Calculated properties

orthorhombic RuSbAs [Pmn2_1]
functional: PET-OMat-S (machine-learned potential)
bulk modulus B_0: 126 GPa

tetragonal MgY4Ga3 [P4/mmm]
functional: PET-OMat-S (machine-learned potential)
bulk modulus B_0: 57 GPa

tetragonal ScZrO [P4/nmm]
functional: HSE06
bulk modulus B_0: 133 GPa

rhombohedral ZnInAsSe [R3m]
functional: PET-OMAD-S (machine-learned potential)
bulk modulus B_0: 56 GPa

monoclinic Ni5PdB6 [Cm]
functional: PET-OMat-S (machine-learned potential)
bulk modulus B_0: 184 GPa

tetragonal HfTi2Al4 [I4/mmm]
functional: PBEsol
bulk modulus B_0: 119 GPa

orthorhombic Cs2Rb2AuI3 [Cmmm]
functional: PET-MAD-S 1.6+D3(BJ) (machine-learned potential)
bulk modulus B_0: 10 GPa

monoclinic HfZrGe2O8 [Cm]
functional: SevenNet-0+D3(BJ) (machine-learned potential)
bulk modulus B_0: 175 GPa

hexagonal LaTi3 [P-6m2]
functional: PBEsol
bulk modulus B_0: 78 GPa

tetragonal KMg2GaO4 [I-42m]
functional: PBEsol
bulk modulus B_0: 90 GPa

MgCd3SeTe3 [Pmm2]
functional: optPBE-vdW
bulk modulus B_0: 37 GPa

tetragonal HgZn4Te5 [I-4]
functional: r2SCAN
bulk modulus B_0: 48 GPa

orthorhombic PtNiGeSi [Pmm2]
functional: SOGGA
bulk modulus B_0: 182 GPa

tetragonal SrMg2Y [P4/mmm]
functional: MACE-MPA-0 (machine-learned potential)
bulk modulus B_0: 29 GPa

Sc2TiGa [P4/mmm]
functional: HSEsol
bulk modulus B_0: 89 GPa

tetragonal CoAl3 [P4/mmm]
functional: BEEF-vdW
bulk modulus B_0: 109 GPa

monoclinic MgCdSi2Sb2P2 [C2]
functional: PBEsol
bulk modulus B_0: 59 GPa

VCr [Pm-3m]
functional: r2SCAN
bulk modulus B_0: 240 GPa

chalcopyrite CdSiAs2 [I-42d]
functional: PET-OMAD-S (machine-learned potential)
bulk modulus B_0: 65 GPa

trigonal BaMgAg2Al2 [P-3m1]
functional: HSE06
bulk modulus B_0: 49 GPa

trigonal Mg2YAs2 [P-3m1]
functional: PET-OMAD-S (machine-learned potential)
bulk modulus B_0: 66 GPa

hexagonal TaMoSi [P-62m]
functional: HSE06
bulk modulus B_0: 252 GPa

hexagonal Ni2B [P6_3/mmc]
functional: PET-OMat-S (machine-learned potential)
bulk modulus B_0: 196 GPa
experiment: Ni2B (I4/mcm): bulk modulus 236.8 GPa (powder, high-pressure X-ray diffraction)

hexagonal NbCoGe [P6_3mc]
functional: HSE06
bulk modulus B_0: 194 GPa